Relaxed structures from a DFT study of Pt on Ge's site in GeSe2 (I-42d)

They can include metastable forms and reference structures, such as a clean host or a free molecule. Learned potentials proposed many of the starting structures, and made any amorphous part.

A periodic cell (Ge15PtSe32), relaxed in r2SCAN+rVV10 with forces of up to 0.11 eV/Å left:
48
Lattice="-11.5864 0 0 0 -11.5864 0 -5.7932 -5.7932 9.6418" pbc="T T T"
Ge -5.784 -11.583 0.036
Ge -5.797 -5.795 0.017
Se -10.228 -10.159 1.02
Se -1.376 -1.408 1.058
Se -7.234 -7.259 1.214
Se -1.456 -7.205 1.208
Se -10.143 -4.385 1.197
Se -4.346 -4.348 1.209
Se -4.365 -10.163 1.297
Se -7.207 -1.445 1.258
Ge -11.592 -8.713 2.333
Ge -11.596 -2.886 2.329
Ge -5.758 -2.893 2.445
Ge -5.81 -8.693 2.459
Se -10.129 -13.019 3.515
Se -4.281 -13.067 3.649
Se -13.019 -10.16 3.561
Se -10.142 -7.283 3.566
Se -4.337 -7.26 3.637
Se -13.04 -4.326 3.566
Se -7.214 -4.326 3.641
Se -7.286 -10.11 3.67
Ge -14.426 -8.697 4.798
Ge -8.742 -2.893 4.77
Ge -8.701 -8.646 4.873
Ge -14.464 -2.947 4.872
Se -10.22 -4.35 5.911
Se -7.293 -13.094 6.043
Se -4.295 -10.111 6.024
Se -12.976 -7.238 5.973
Se -13.023 -13.062 6.059
Se -10.135 -10.13 6.052
Se -7.28 -7.148 6.074
Se -4.311 -4.417 6.088
Ge -14.472 -11.596 7.23
Ge -8.695 -11.591 7.237
Ge -8.762 -5.671 7.237
Ge -14.428 -5.879 7.28
Se -12.996 -15.951 8.438
Se -15.953 -13.04 8.392
Se -7.218 -10.143 8.395
Se -10.127 -7.201 8.447
Se -10.131 -13.025 8.463
Se -13.047 -10.154 8.462
Se -7.542 -15.766 8.625
Se -15.653 -7.306 8.722
Pt -5.848 -5.762 9.316
Ge -5.795 -11.595 9.611

A periodic cell (Ge15PtSe32, atomic moments summing to 1.4 μB), relaxed in r2SCAN+rVV10 with forces of up to 0.12 eV/Å left:
48
Lattice="-11.5864 0 0 0 -11.5864 0 -5.7932 -5.7932 9.6418" pbc="T T T"
Ge -5.782 -11.582 0.045
Ge -5.8 -5.796 0.004
Se -10.104 -9.931 0.917
Se -1.502 -1.593 0.977
Se -7.223 -7.254 1.22
Se -1.443 -7.204 1.198
Se -10.172 -4.373 1.182
Se -4.372 -4.342 1.213
Se -4.347 -10.165 1.287
Se -7.223 -1.423 1.27
Ge -11.532 -8.667 2.332
Ge -11.671 -2.932 2.338
Ge -5.798 -2.906 2.45
Ge -5.779 -8.673 2.455
Se -10.205 -13.036 3.505
Se -12.966 -10.155 3.526
Se -10.146 -7.221 3.616
Se -4.291 -7.242 3.616
Se -13.049 -4.391 3.62
Se -7.264 -4.34 3.632
Se -4.307 -13.088 3.652
Se -7.245 -10.076 3.688
Ge -14.388 -8.699 4.765
Ge -8.772 -2.884 4.761
Ge -8.692 -8.617 4.87
Ge -14.488 -2.977 4.866
Se -13.043 -13.077 6.036
Se -7.312 -13.062 5.987
Se -10.139 -10.113 6.021
Se -4.27 -10.111 5.978
Se -12.97 -7.249 5.998
Se -10.185 -4.327 5.999
Se -7.266 -7.161 6.105
Se -4.326 -4.418 6.119
Ge -14.471 -11.592 7.207
Ge -8.71 -11.583 7.205
Ge -14.421 -5.87 7.295
Ge -8.736 -5.702 7.294
Se -12.988 -15.942 8.445
Se -15.968 -13.036 8.354
Se -10.137 -13.021 8.439
Se -13.047 -10.156 8.448
Se -7.235 -10.141 8.373
Se -10.159 -7.223 8.441
Se -7.411 -15.863 8.669
Se -15.727 -7.299 8.67
Ge -5.804 -11.59 9.585
Pt -5.785 -5.799 9.604

A periodic cell (Ge15PtSe32, charge +2), relaxed in r2SCAN+rVV10 with forces of up to 0.14 eV/Å left:
48
Lattice="-11.5864 0 0 0 -11.5864 0 -5.7932 -5.7932 9.6418" pbc="T T T"
Se -1.419 -1.497 1.004
Se -10.12 -10.046 1.106
Se -4.406 -4.324 1.147
Se -7.232 -7.259 1.187
Se -1.468 -7.314 1.157
Se -10.157 -4.385 1.202
Se -7.272 -1.355 1.21
Se -4.311 -10.19 1.266
Ge -11.587 -8.678 2.44
Ge -5.759 -8.657 2.402
Ge -11.618 -2.93 2.376
Ge -5.851 -2.898 2.366
Se -10.179 -13.017 3.537
Se -4.325 -13.085 3.561
Se -12.989 -10.178 3.624
Se -7.225 -10.074 3.633
Se -10.123 -7.219 3.598
Se -4.274 -7.239 3.585
Se -13.065 -4.388 3.577
Se -7.268 -4.323 3.606
Ge -14.439 -8.704 4.811
Ge -2.959 -2.982 4.813
Ge -8.743 -2.872 4.778
Ge -8.653 -8.616 4.857
Se -13.107 -13.096 6.004
Se -7.266 -13.086 6.033
Se -10.101 -10.118 5.995
Se -4.35 -10.089 6.021
Se -12.961 -7.25 5.994
Se -10.193 -4.32 5.987
Se -7.218 -7.13 6.058
Se -4.375 -4.438 6.079
Ge -14.534 -11.614 7.194
Ge -8.69 -11.581 7.214
Ge -14.379 -5.805 7.227
Ge -8.735 -5.712 7.229
Se -12.982 -15.896 8.422
Se -16.016 -13.051 8.375
Se -10.147 -13.029 8.398
Se -13.07 -10.178 8.383
Se -7.25 -10.134 8.438
Se -10.085 -7.222 8.463
Se -7.348 -15.883 8.65
Se -15.66 -7.251 8.677
Ge -11.564 -17.354 9.635
Ge -11.617 -11.599 9.594
Ge -5.818 -11.597 9.628
Pt -17.303 -5.776 9.565

A periodic cell (Ge15PtSe32, charge +2, atomic moments summing to 1.4 μB), relaxed in r2SCAN+rVV10 with forces of up to 0.12 eV/Å left:
48
Lattice="-11.5864 0 0 0 -11.5864 0 -5.7932 -5.7932 9.6418" pbc="T T T"
Ge -5.816 -5.807 0.007
Se -10.126 -10.093 1.047
Se -1.444 -1.398 1.054
Se -7.229 -7.283 1.219
Se -1.457 -7.264 1.19
Se -10.156 -4.348 1.193
Se -4.383 -4.335 1.197
Se -7.262 -1.363 1.241
Se -4.315 -10.208 1.271
Ge -11.617 -2.885 2.349
Ge -11.578 -8.693 2.389
Ge -5.75 -8.674 2.433
Ge -5.827 -2.896 2.402
Se -10.171 -13.003 3.549
Se -4.344 -13.061 3.612
Se -12.971 -10.186 3.608
Se -10.106 -7.27 3.582
Se -4.266 -7.254 3.605
Se -13.083 -4.327 3.55
Se -7.271 -4.327 3.61
Se -7.194 -10.105 3.674
Ge -14.408 -8.71 4.81
Ge -8.769 -2.896 4.781
Ge -2.944 -2.942 4.841
Ge -8.651 -8.66 4.863
Se -10.257 -4.361 5.926
Se -13.074 -13.074 6.03
Se -10.1 -10.159 6.006
Se -12.942 -7.235 5.976
Se -7.289 -13.184 6.119
Se -4.315 -10.062 6.064
Se -7.239 -7.14 6.062
Se -4.367 -4.436 6.06
Ge -14.499 -11.596 7.227
Ge -8.691 -11.603 7.247
Ge -14.387 -5.819 7.205
Ge -8.793 -5.733 7.187
Se -13.002 -15.902 8.421
Se -15.977 -13.036 8.402
Se -10.151 -13.031 8.448
Se -13.044 -10.17 8.437
Se -7.229 -10.147 8.416
Se -10.109 -7.241 8.462
Se -7.506 -15.859 8.653
Se -15.607 -7.221 8.747
Pt -5.785 -5.74 9.48
Ge -11.575 -17.363 9.633
Ge -5.804 -11.591 9.634

A periodic cell (Ge15PtSe32, charge -2), relaxed in r2SCAN+rVV10 with forces of up to 0.15 eV/Å left:
48
Lattice="-11.5864 0 0 0 -11.5864 0 -5.7932 -5.7932 9.6418" pbc="T T T"
Ge -5.734 -11.575 0.037
Pt -11.569 -0.054 0.011
Se -10.06 -9.871 0.792
Se -1.577 -1.691 0.921
Se -4.334 -10.079 1.244
Se -7.227 -7.226 1.216
Se -10.19 -4.398 1.237
Se -4.346 -4.354 1.213
Se -1.42 -7.198 1.259
Se -7.154 -1.401 1.314
Ge -11.461 -8.74 2.268
Ge -11.756 -2.914 2.29
Ge -5.823 -8.697 2.458
Ge -5.747 -2.905 2.469
Se -10.213 -13.089 3.484
Se -12.979 -10.149 3.499
Se -4.336 -7.253 3.619
Se -10.169 -7.246 3.641
Se -7.246 -4.347 3.605
Se -4.304 -13.117 3.733
Se -7.308 -10.099 3.675
Se -13.02 -4.379 3.71
Ge -14.382 -8.691 4.738
Ge -8.763 -2.901 4.746
Ge -8.691 -8.608 4.88
Ge -14.474 -2.999 4.952
Se -4.272 -10.099 5.949
Se -7.307 -13.06 5.96
Se -12.991 -7.238 5.97
Se -10.108 -4.372 6
Se -13.029 -13.041 6.062
Se -10.126 -10.106 6.058
Se -7.252 -7.189 6.128
Se -4.305 -4.435 6.211
Ge -8.695 -11.609 7.204
Ge -14.476 -11.544 7.212
Ge -14.467 -5.973 7.392
Ge -8.649 -5.685 7.385
Se -7.193 -10.187 8.346
Se -12.975 -15.988 8.428
Se -15.877 -13.021 8.415
Se -10.184 -7.232 8.391
Se -10.117 -13.034 8.46
Se -13.026 -10.114 8.456
Se -7.496 -15.866 8.83
Se -15.653 -7.386 8.801
Ge -11.585 -11.581 9.639
Ge -5.789 -11.619 9.618

A periodic cell (Ge15PtSe32, charge -2, atomic moments summing to 1.4 μB), relaxed in r2SCAN+rVV10 with forces of up to 0.14 eV/Å left:
48
Lattice="-11.5864 0 0 0 -11.5864 0 -5.7932 -5.7932 9.6418" pbc="T T T"
Ge -5.758 -11.588 0.047
Ge -11.584 -5.808 0.017
Ge -5.785 -5.807 0.022
Se -10.17 -10.186 1.061
Se -1.424 -1.395 1.051
Se -7.22 -7.262 1.227
Se -4.348 -4.356 1.227
Se -10.203 -4.343 1.246
Se -4.336 -10.142 1.288
Se -1.384 -7.255 1.261
Se -7.188 -1.444 1.286
Ge -11.456 -8.774 2.345
Ge -11.725 -2.822 2.323
Ge -5.809 -8.72 2.471
Ge -5.755 -2.897 2.475
Se -10.15 -13.025 3.496
Se -13.003 -10.155 3.549
Se -10.122 -7.259 3.644
Se -13.042 -4.341 3.633
Se -7.233 -4.326 3.646
Se -4.317 -13.091 3.73
Se -7.27 -10.113 3.708
Se -4.348 -7.277 3.654
Ge -14.398 -8.71 4.787
Ge -8.775 -2.882 4.763
Ge -8.665 -8.617 4.912
Ge -14.491 -2.994 4.927
Se -12.936 -7.226 5.888
Se -10.218 -4.383 5.875
Se -7.314 -13.047 5.987
Se -4.27 -10.15 6
Se -13.04 -13.073 6.084
Se -10.121 -10.116 6.077
Se -7.252 -7.183 6.19
Se -4.295 -4.433 6.23
Ge -8.694 -11.596 7.25
Ge -14.475 -11.601 7.258
Ge -14.389 -5.966 7.311
Ge -8.743 -5.638 7.271
Se -12.963 -15.982 8.429
Se -15.935 -13.046 8.441
Se -7.229 -10.16 8.436
Se -10.161 -7.2 8.414
Se -10.109 -13.05 8.489
Se -13.041 -10.15 8.485
Se -7.536 -15.772 8.582
Se -15.595 -7.406 8.639
Pt -5.785 -5.801 9.154

A periodic cell (Ge15PtSe32, charge -4), relaxed in r2SCAN+rVV10 with forces of up to 0.11 eV/Å left:
48
Lattice="-11.5864 0 0 0 -11.5864 0 -5.7932 -5.7932 9.6418" pbc="T T T"
Ge -11.564 -5.748 0.003
Ge -5.798 -0.063 0.015
Pt -11.6 -11.601 0.823
Se -9.973 -9.715 0.826
Se -1.666 -1.852 0.924
Se -7.219 -7.259 1.149
Se -4.369 -10.177 1.228
Se -4.351 -4.382 1.25
Se -1.395 -7.138 1.251
Se -10.182 -4.404 1.333
Se -7.211 -1.493 1.289
Ge -11.42 -8.649 2.268
Ge -11.77 -2.899 2.347
Ge -5.783 -8.673 2.422
Ge -5.795 -2.963 2.513
Se -12.84 -10.439 2.748
Se -10.379 -12.661 2.8
Se -7.304 -10.106 3.576
Se -4.292 -13.104 3.669
Se -4.429 -7.258 3.683
Se -7.197 -4.35 3.741
Se -10.298 -7.259 3.857
Se -12.863 -4.341 3.919
Ge -14.268 -8.786 4.554
Ge -8.873 -14.35 4.723
Ge -8.695 -8.682 4.868
Ge -14.469 -14.524 4.951
Se -13.063 -12.927 6.036
Se -10.063 -10.282 5.985
Se -4.276 -9.976 5.998
Se -13.208 -7.203 6.042
Se -7.185 -13.188 6.128
Se -10.013 -4.516 6.112
Se -7.239 -7.355 6.157
Se -4.353 -4.27 6.233
Ge -8.573 -11.685 7.209
Ge -14.497 -11.419 7.203
Ge -14.624 -5.904 7.428
Ge -8.597 -5.8 7.412
Se -13.01 -16.008 8.443
Se -15.832 -12.923 8.443
Se -12.948 -10.063 8.434
Se -7.22 -10.145 8.384
Se -10.098 -13.042 8.462
Se -10.16 -7.313 8.489
Se -7.101 -16.095 8.607
Se -16.019 -7.171 8.724
Ge -11.565 -11.579 9.623

A periodic cell (Ge15PtSe32, charge -3, atomic moments summing to 0.7 μB), relaxed in r2SCAN+rVV10 with forces of up to 0.10 eV/Å left:
48
Lattice="-11.5864 0 0 0 -11.5864 0 -5.7932 -5.7932 9.6418" pbc="T T T"
Ge -5.778 -11.568 0.034
Ge -0.009 -5.753 0.004
Pt -11.515 -11.564 0.693
Se -9.878 -9.741 0.778
Se -1.494 -1.86 1.042
Se -7.263 -7.25 1.152
Se -4.394 -4.361 1.179
Se -7.237 -1.446 1.23
Se -4.364 -10.131 1.294
Se -1.365 -7.206 1.258
Se -10.142 -4.443 1.317
Ge -11.343 -8.704 2.241
Ge -5.803 -2.912 2.422
Ge -5.796 -8.608 2.452
Ge -11.681 -3.01 2.458
Se -12.628 -10.592 2.705
Se -10.175 -13.099 3.588
Se -4.339 -13.108 3.649
Se -7.302 -10.072 3.597
Se -7.238 -4.371 3.617
Se -4.443 -7.194 3.702
Se -10.284 -7.253 3.824
Se -13.001 -4.44 3.84
Ge -14.288 -8.79 4.533
Ge -8.725 -2.941 4.813
Ge -14.497 -14.538 4.917
Ge -8.693 -8.649 4.87
Se -7.266 -13.101 6.022
Se -13.117 -12.913 5.984
Se -10.102 -10.191 6.021
Se -4.351 -9.958 5.975
Se -7.245 -7.277 6.134
Se -13.193 -7.224 6.063
Se -10.086 -4.41 6.068
Se -4.354 -4.278 6.228
Ge -14.587 -11.427 7.145
Ge -8.684 -11.648 7.237
Ge -14.567 -5.88 7.402
Ge -8.587 -5.735 7.381
Se -12.956 -15.954 8.408
Se -15.921 -12.928 8.392
Se -13.016 -10.087 8.373
Se -7.291 -10.146 8.418
Se -10.157 -13.056 8.461
Se -10.111 -7.215 8.493
Se -7.148 -15.998 8.58
Se -16.004 -7.134 8.699
Ge -11.642 -11.576 9.592

A periodic cell (Ge15PtSe32, charge -1, atomic moments summing to 0.7 μB), relaxed in r2SCAN+rVV10:
48
Lattice="-11.5864 0 0 0 -11.5864 0 -5.7932 -5.7932 9.6418" pbc="T T T"
Ge -5.785 -5.795 0.035
Ge -5.766 -11.586 0.06
Se -10.123 -10.056 0.95
Se -1.462 -1.513 0.99
Se -7.229 -7.246 1.236
Se -1.427 -7.219 1.211
Se -10.171 -4.383 1.215
Se -4.336 -4.358 1.241
Se -4.348 -10.136 1.294
Se -7.189 -1.435 1.306
Ge -11.506 -8.718 2.296
Ge -11.683 -2.895 2.308
Ge -5.816 -8.707 2.47
Ge -5.753 -2.902 2.474
Se -10.174 -13.063 3.502
Se -12.983 -10.141 3.518
Se -10.149 -7.258 3.614
Se -4.332 -7.271 3.639
Se -13.03 -4.355 3.641
Se -7.237 -4.335 3.638
Se -4.302 -13.093 3.714
Se -7.282 -10.105 3.703
Ge -14.389 -8.699 4.776
Ge -8.762 -2.902 4.775
Ge -8.705 -8.634 4.888
Ge -14.461 -2.971 4.917
Se -7.311 -13.067 6
Se -4.259 -10.129 5.988
Se -12.953 -7.244 5.961
Se -10.182 -4.372 5.963
Se -13.009 -13.068 6.08
Se -10.15 -10.122 6.057
Se -7.278 -7.179 6.112
Se -4.275 -4.439 6.16
Ge -14.457 -11.586 7.235
Ge -8.706 -11.595 7.223
Ge -14.421 -5.947 7.339
Ge -8.708 -5.675 7.316
Se -12.981 -15.977 8.443
Se -15.936 -13.031 8.39
Se -7.222 -10.155 8.378
Se -10.153 -7.211 8.44
Se -10.118 -13.028 8.481
Se -13.036 -10.147 8.485
Se -7.504 -15.824 8.711
Se -15.631 -7.378 8.736
Pt -5.781 -5.813 9.411
Ge -5.796 -11.596 9.607

A periodic cell (Ge15PtSe32, charge +1, atomic moments summing to 0.7 μB), relaxed in r2SCAN+rVV10 with forces of up to 0.14 eV/Å left:
48
Lattice="-11.5864 0 0 0 -11.5864 0 -5.7932 -5.7932 9.6418" pbc="T T T"
Ge -5.786 -11.577 0.031
Ge -5.804 -5.803 0.02
Se -10.157 -10.102 1.022
Se -1.428 -1.432 1.024
Se -7.233 -7.272 1.221
Se -1.456 -7.25 1.174
Se -10.159 -4.353 1.169
Se -4.367 -4.332 1.206
Se -7.247 -1.405 1.245
Se -4.337 -10.183 1.285
Ge -11.616 -2.886 2.333
Ge -11.581 -8.703 2.357
Ge -5.772 -8.678 2.447
Ge -5.812 -2.894 2.419
Se -10.165 -13.003 3.518
Se -13.061 -4.333 3.55
Se -4.317 -13.071 3.624
Se -12.991 -10.177 3.571
Se -10.119 -7.271 3.555
Se -4.29 -7.255 3.624
Se -7.253 -4.321 3.633
Se -7.228 -10.095 3.682
Ge -14.403 -8.703 4.801
Ge -8.769 -2.882 4.769
Ge -2.913 -2.949 4.848
Ge -8.681 -8.645 4.864
Se -10.24 -4.33 5.943
Se -13.046 -13.077 6.036
Se -7.3 -13.105 6.044
Se -10.131 -10.13 6.022
Se -4.294 -10.093 6.028
Se -12.939 -7.236 5.971
Se -7.268 -7.138 6.065
Se -4.336 -4.425 6.077
Ge -14.48 -11.603 7.218
Ge -8.704 -11.588 7.226
Ge -14.382 -5.835 7.236
Ge -8.795 -5.71 7.216
Se -12.992 -15.921 8.445
Se -15.974 -13.039 8.38
Se -10.141 -13.02 8.45
Se -13.044 -10.175 8.448
Se -7.236 -10.139 8.399
Se -10.13 -7.227 8.462
Se -7.469 -15.845 8.611
Se -15.684 -7.274 8.638
Pt -5.793 -5.767 9.433
Ge -5.806 -11.59 9.605

A periodic cell (Ge15PtSe32, charge +1, atomic moments summing to 2.1 μB), relaxed in r2SCAN+rVV10 with forces of up to 0.11 eV/Å left:
48
Lattice="-11.5864 0 0 0 -11.5864 0 -5.7932 -5.7932 9.6418" pbc="T T T"
Ge -5.784 -11.576 0.024
Ge -5.808 -5.804 0.004
Se -10.103 -9.912 0.916
Se -1.485 -1.584 0.963
Se -7.225 -7.268 1.218
Se -1.467 -7.218 1.19
Se -10.15 -4.373 1.188
Se -4.381 -4.345 1.206
Se -4.336 -10.189 1.289
Se -7.244 -1.403 1.251
Ge -11.654 -2.949 2.346
Ge -5.773 -8.678 2.447
Ge -11.55 -8.638 2.356
Ge -5.813 -2.905 2.428
Se -10.217 -13.035 3.521
Se -12.947 -10.156 3.549
Se -4.308 -13.085 3.621
Se -4.283 -7.256 3.616
Se -10.143 -7.211 3.627
Se -13.066 -4.388 3.608
Se -7.271 -4.327 3.63
Se -7.25 -10.086 3.669
Ge -14.39 -8.708 4.781
Ge -8.777 -2.882 4.774
Ge -8.682 -8.621 4.866
Ge -2.918 -2.973 4.857
Se -13.048 -13.077 6.019
Se -7.302 -13.099 6.031
Se -10.126 -10.126 6.009
Se -4.286 -10.098 6.006
Se -12.963 -7.254 6.01
Se -10.201 -4.34 5.991
Se -7.25 -7.157 6.094
Se -4.349 -4.429 6.096
Ge -14.477 -11.603 7.202
Ge -8.702 -11.579 7.218
Ge -14.4 -5.834 7.264
Ge -8.751 -5.725 7.269
Se -12.982 -15.915 8.432
Se -15.99 -13.036 8.358
Se -10.136 -13.017 8.438
Se -13.055 -10.173 8.444
Se -7.217 -10.134 8.383
Se -10.148 -7.236 8.45
Se -7.425 -15.874 8.681
Se -15.679 -7.256 8.721
Ge -5.803 -11.588 9.612
Pt -17.358 -5.78 9.61

A periodic cell (Ge15PtSe32, charge -3, atomic moments summing to 0.7 μB), relaxed in r2SCAN+rVV10 with forces of up to 0.11 eV/Å left:
48
Lattice="-11.5864 0 0 0 -11.5864 0 -5.7932 -5.7932 9.6418" pbc="T T T"
Ge -5.778 -5.685 0.031
Se -10.197 -10.137 1.017
Se -1.333 -1.334 1.036
Se -4.319 -9.982 1.099
Se -1.416 -7.231 1.132
Se -7.256 -7.171 1.162
Se -4.286 -4.31 1.249
Se -10.16 -4.425 1.251
Se -7.073 -1.367 1.256
Ge -11.526 -8.745 2.262
Ge -11.664 -2.811 2.3
Ge -5.855 -8.684 2.357
Ge -5.598 -2.731 2.497
Se -10.041 -12.99 3.414
Se -13.054 -10.118 3.488
Se -4.384 -7.249 3.548
Se -4.129 -12.942 3.633
Se -7.314 -10.102 3.589
Se -10.201 -7.26 3.598
Se -7.084 -4.211 3.644
Se -12.984 -4.161 3.654
Ge -2.863 -8.661 4.716
Ge -8.708 -2.838 4.722
Ge -8.703 -8.62 4.811
Ge -14.545 -14.541 5.16
Se -13.072 -7.088 5.801
Se -10.18 -4.353 5.792
Se -12.934 -12.793 5.934
Se -7.287 -13.017 6.012
Se -10.133 -10.099 6.018
Se -4.276 -10.033 6.018
Se -7.241 -7.152 5.979
Se -4.848 -4.832 6.942
Ge -14.384 -11.49 7.194
Ge -8.675 -11.524 7.219
Ge -8.752 -5.692 7.151
Ge -14.523 -6.084 7.419
Se -13.018 -16.021 8.34
Se -15.874 -12.978 8.322
Se -10.211 -7.229 8.263
Se -7.185 -10.1 8.394
Se -10.109 -12.932 8.474
Se -13.038 -10.021 8.514
Se -7.646 -15.895 8.627
Se -15.537 -7.544 8.913
Pt -5.759 -5.886 9.008
Ge -11.497 -17.332 9.576
Ge -17.338 -11.585 9.59

A periodic cell (Ge15PtSe32, charge -2), relaxed in r2SCAN+rVV10:
48
Lattice="-11.5864 0 0 0 -11.5864 0 -5.7932 -5.7932 9.6418" pbc="T T T"
Ge -5.775 -5.677 0.029
Se -10.234 -10.114 0.907
Se -4.322 -9.977 1.1
Se -1.465 -7.212 1.132
Se -1.284 -1.29 1.081
Se -7.255 -7.158 1.166
Se -10.157 -4.431 1.251
Se -4.288 -4.301 1.251
Se -7.079 -1.353 1.266
Ge -11.637 -8.781 2.234
Ge -11.637 -2.833 2.325
Ge -5.859 -8.676 2.35
Ge -5.615 -2.74 2.497
Se -10.04 -12.998 3.44
Se -13.084 -10.175 3.499
Se -10.191 -7.339 3.484
Se -4.375 -7.252 3.543
Se -4.15 -12.931 3.618
Se -7.318 -10.118 3.561
Se -12.992 -4.168 3.653
Se -7.081 -4.219 3.658
Ge -8.688 -14.423 4.742
Ge -2.873 -8.674 4.718
Ge -8.707 -8.65 4.794
Ge -14.581 -14.54 5.119
Se -13.046 -7.109 5.78
Se -10.166 -4.345 5.825
Se -12.978 -12.814 5.945
Se -7.248 -7.141 5.935
Se -7.279 -13 6.021
Se -10.14 -10.093 6.02
Se -4.287 -9.996 6.065
Se -4.792 -4.783 6.988
Ge -14.399 -11.484 7.215
Ge -8.681 -11.518 7.223
Ge -8.736 -5.702 7.158
Ge -14.474 -6.087 7.39
Se -15.883 -12.973 8.341
Se -10.184 -7.234 8.283
Se -13.018 -16.031 8.359
Se -7.195 -10.091 8.408
Se -10.125 -12.928 8.457
Se -13.027 -10.015 8.503
Se -7.605 -15.893 8.631
Se -15.526 -7.54 8.906
Pt -5.675 -5.846 9.076
Ge -11.482 -17.342 9.589
Ge -5.767 -11.584 9.595

A periodic cell (Ge15PtSe32, charge -2), relaxed in r2SCAN+rVV10 with forces of up to 0.11 eV/Å left:
48
Lattice="-11.5864 0 0 0 -11.5864 0 -5.7932 -5.7932 9.6418" pbc="T T T"
Ge -5.781 -0.024 0
Pt -11.562 -11.48 0.643
Se -9.871 -9.749 0.803
Se -1.52 -1.792 1.065
Se -4.382 -10.153 1.242
Se -7.254 -7.249 1.166
Se -1.339 -7.184 1.214
Se -4.4 -4.378 1.21
Se -7.243 -1.457 1.219
Se -10.141 -4.387 1.301
Ge -11.319 -8.626 2.253
Ge -5.802 -8.659 2.427
Ge -5.812 -2.918 2.422
Ge -11.692 -2.987 2.459
Se -12.707 -10.456 2.713
Se -7.329 -10.088 3.582
Se -4.365 -7.285 3.648
Se -7.253 -4.377 3.618
Se -10.211 -13.102 3.653
Se -4.357 -13.107 3.652
Se -10.228 -7.19 3.815
Se -13.029 -4.438 3.8
Ge -14.259 -8.855 4.563
Ge -8.69 -2.93 4.831
Ge -8.669 -8.63 4.864
Ge -14.523 -2.965 4.905
Se -7.251 -13.066 6.027
Se -13.108 -12.966 5.981
Se -10.091 -10.14 6.029
Se -4.32 -10.011 5.954
Se -13.167 -7.265 6.04
Se -7.178 -7.271 6.121
Se -9.991 -4.368 6.184
Se -4.371 -4.324 6.199
Ge -14.552 -11.472 7.146
Ge -8.683 -11.616 7.239
Ge -14.566 -5.906 7.367
Ge -8.551 -5.835 7.428
Se -12.97 -15.994 8.382
Se -10.152 -13.04 8.444
Se -15.95 -12.918 8.375
Se -13.023 -10.107 8.386
Se -7.288 -10.103 8.407
Se -10.146 -7.291 8.449
Se -16.054 -7.113 8.675
Se -7.281 -16.015 8.805
Ge -11.633 -11.583 9.602
Ge -5.789 -11.493 9.62

A periodic cell (Ge31PtSe64), relaxed in r2SCAN+rVV10:
96
Lattice="0 -11.5864 -9.6418 -11.5864 0 -9.6418 11.5864 0 -9.6418" pbc="T T T"
Se -1.485 -10.118 -25.389
Se 1.439 -10.142 -22.959
Se -4.329 -10.158 -22.908
Se -1.452 -7.252 -22.941
Ge 2.878 -11.565 -21.719
Ge -2.862 -5.797 -21.706
Se -7.223 -10.206 -20.481
Se -1.448 -10.16 -20.497
Se 4.301 -10.128 -20.482
Se 1.477 -7.259 -20.515
Se -4.339 -7.223 -20.53
Se -1.404 -4.377 -20.485
Ge 0.001 -11.585 -19.279
Ge 5.744 -11.565 -19.27
Ge 0.034 -5.835 -19.29
Ge 5.794 -5.794 -19.258
Se -10.281 -10.148 -18.233
Se -1.308 -1.438 -18.229
Se -4.326 -10.126 -18.093
Se 1.439 -10.147 -18.061
Se -1.432 -7.261 -18.092
Se -7.239 -7.237 -18.143
Se -4.351 -4.334 -18.142
Se 7.162 -10.129 -18.018
Se 4.324 -7.206 -18.04
Se 1.502 -4.458 -18.042
Ge 0.059 -2.914 -16.966
Ge -5.808 -8.69 -16.932
Ge -0.016 -8.714 -16.863
Ge 5.722 -8.681 -16.816
Se -7.295 -10.13 -15.767
Se -10.15 -7.264 -15.756
Se -1.444 -4.319 -15.764
Se -4.297 -1.451 -15.758
Se 1.486 -1.461 -15.751
Se -1.492 -10.136 -15.679
Se -4.379 -7.237 -15.724
Se -7.217 -4.346 -15.722
Se 4.298 -10.156 -15.623
Se 1.419 -7.309 -15.604
Se 7.201 -7.25 -15.637
Se 4.381 -4.33 -15.648
Ge -8.713 -8.69 -14.525
Ge -2.945 -8.677 -14.5
Ge 8.678 -8.703 -14.483
Ge -8.644 -2.906 -14.492
Ge -2.873 -2.892 -14.523
Ge 2.91 -2.877 -14.487
Ge 2.832 -8.768 -14.381
Se -4.416 -10.11 -13.329
Se -7.261 -7.24 -13.331
Se -1.498 -7.247 -13.278
Se -10.091 -4.338 -13.274
Se -4.324 -4.337 -13.322
Se 1.454 -4.324 -13.298
Se -7.175 -1.466 -13.329
Se -1.439 -1.441 -13.315
Se 4.33 -1.416 -13.275
Se 4.277 -7.284 -13.228
Se 7.311 -4.293 -13.225
Se 1.443 -10.26 -13.14
Ge -8.668 -5.804 -12.066
Ge -2.918 -5.782 -12.065
Ge 2.86 -5.785 -12.065
Ge -2.878 -0.018 -12.075
Ge -2.96 -11.442 -12.006
Ge -8.632 -0.139 -12.005
Se 4.327 -4.352 -10.886
Se -1.482 -4.323 -10.87
Se 1.448 -1.423 -10.858
Se -4.357 -7.223 -10.847
Se 1.4 -7.202 -10.845
Se -7.231 -4.364 -10.844
Se -4.306 -1.457 -10.847
Se 7.218 -1.375 -10.841
Se -1.733 -9.998 -10.586
Se -9.867 -1.575 -10.587
Pt -0.009 -11.581 -9.987
Ge 5.791 -5.784 -9.694
Ge -0.033 -5.743 -9.646
Ge -5.745 -0.019 -9.634
Se -1.499 -7.122 -8.398
Se -4.323 -4.374 -8.406
Se 1.433 -4.318 -8.448
Se -7.164 -1.454 -8.382
Se -1.437 -1.435 -8.418
Se 4.323 -1.45 -8.438
Ge -0.057 -8.67 -7.326
Ge 5.803 -2.891 -7.28
Ge -5.721 -2.902 -7.183
Ge 0.015 -2.87 -7.217
Se -1.424 -4.274 -5.963
Se -4.3 -1.425 -5.989
Se 1.485 -1.448 -6.027
Ge -2.832 -2.809 -4.743
Se -1.447 -1.314 -3.502
